the ZrNi3Si2(11-3) surface (space group C2/m) was studied in DFT-r2SCAN, where its adsorption energy of H by r2SCAN equals -0.86 eV, its adsorption energy of S by r2SCAN equals -2.441 eV and its adsorption energy of H less that of S by r2SCAN equals 1.58 eV.
Ca8La8Fe8Sn7RuO48 (space group P1) was studied in HSEsol, where its density equals 6.20 g/cm³ and its energy above competing phases equals 28 meV/atom.
MgV2O5 (space group Cmcm) was studied in r2SCAN+rVV10, where its bulk modulus equals 114 GPa.
Nb7Re (space group I4/mmm) was studied in DFT-r2SCAN, where its elongation of the equilibrium shape equals 1, its flatness of the equilibrium shape equals 1.03, its mean surface energy of the equilibrium shape equals 2.51 J/m², its formation energy of a 5 nm particle equals 0.229 eV per atom, its sphericity of the equilibrium shape equals 0.95 and its share of the equilibrium shape on {001} equals 1.7 %.
CePt2Be2N (space group I4/mmm) was studied in DFT-PBEsol, where its net magnetic moment equals 0.16 μB per atom.
the Ta2Au(221) surface (space group P42/mnm) was studied in DFT-r2SCAN, where its surface energy equals 2.44 J/m².
Ba2Mg6Si3 (space group P-62m) was studied in DFT-r2SCAN, where its shear modulus equals 32 GPa and its Young's modulus equals 78 GPa.
Ca3La2Ag3IrF18 (space group Pm) was studied in PBE0, where its theoretical least direct gap equals 4.72 eV, its density equals 5.43 g/cm³ and its energy above competing phases equals 66 meV/atom.
Within DFT-r2SCAN, LaIrO4 (space group P21/c) is found to have a volume of 13.3 Å³ per atom.
Within DFT-r2SCAN, the SrCaInN(150) surface (space group Cmcm) is found to have a surface energy of 0.59 J/m².
Fe2TiO5 (space group C2/c) was studied in r2SCAN+U, where its net magnetic moment equals 0.00 μB per atom.
BaYCuS3 (space group Cmcm) was studied in DFT-HSE06, where its formation energy equals -1.94 eV per atom.
In4HfSe8 (space group R3m) was studied in r2SCAN+rVV10, where its shear modulus equals 19 GPa and its Young's modulus equals 51 GPa.
The (111) surface of Tb2Zn2Ga3 (space group Cmcm) was studied in DFT-r2SCAN, where its surface energy equals 1.29 J/m².
Within DFT-r2SCAN, NaNb6Se8 (space group P-3) is found to have a shear modulus of 51 GPa and a Young's modulus of 127 GPa.
Ga4SiS4 (space group Pa-3) was studied in DFT-r2SCAN, where its density equals 3.83 g/cm³, its energy above competing phases equals 31 meV/atom and its cohesive energy equals 3.75 eV/atom.
Within DFT-r2SCAN, Mo3Zn2N (space group P4132) is found to have a shear modulus of 112 GPa and a Young's modulus of 292 GPa.
Within DFT-r2SCAN, the ScTiP(102) surface (space group Pnma) is found to have a surface energy of 1.73 J/m².
the NiPdAs(20-21) surface (space group P-62m) (nonmagnetic calculation) was studied in DFT-r2SCAN, where its work function equals 4.78 eV.
Pd3Sn2P (space group Cmc21) was studied in DFT-r2SCAN, where its density equals 8.91 g/cm³, its energy above competing phases equals 42 meV/atom, its cohesive energy equals 4.15 eV/atom and its states at Fermi level equals 0.30 per eV per atom.
Within DFT-r2SCAN, the ZnSn(BO3)2(0001) surface (space group R-3) is found to have an ionization potential of 6.46 eV.
Within DFT-r2SCAN, Sr2ZnAl (space group R3m) is found to have a net magnetic moment of 0.00 μB per atom.
Within DFT-r2SCAN, Cu12AuO4(PO4)3 (space group Cm) is found to have a volume of 12.0 Å³ per atom.
La2CoO4 (space group P42/ncm) was studied in DFT-r2SCAN, where its volume equals 13.8 Å³ per atom. When La2CoO4 (Cmce) is measured, the volume is 13.50 Å³/atom (diffraction).